Computed values

* trigonal SnSeO (P3₁, No. 144): DFT (r2SCAN) bulk elastic modulus 23 GPa
* orthorhombic Li₃PO₄ (Pnma, No. 62): DFT (r2SCAN) frequency of the lowest Γ-point optical mode (negative values denote imaginary frequencies) 94.50 cm-1
* tetragonal Zn₃P₂, at 10 GPa: SevenNet-0 (machine-learned potential) volume per atom 17 A^3/atom [experiment: Zn3P2 (P42/nmc) at ambient pressure: volume 18.59 Å³/atom (diffraction)]
* Ag2BiAsSe4 (Imma): PET-MAD-S 1.6 (machine-learned potential) volume per atom 23 A^3/atom